DFT results

compound	experiment	functional	average volume per atom [Å³/atom]
alarsite (AlAsO₄)	volume = 13.63 Å³/atom (293 K, diffraction)	MACE-MPA-0 (machine-learned potential)	14.8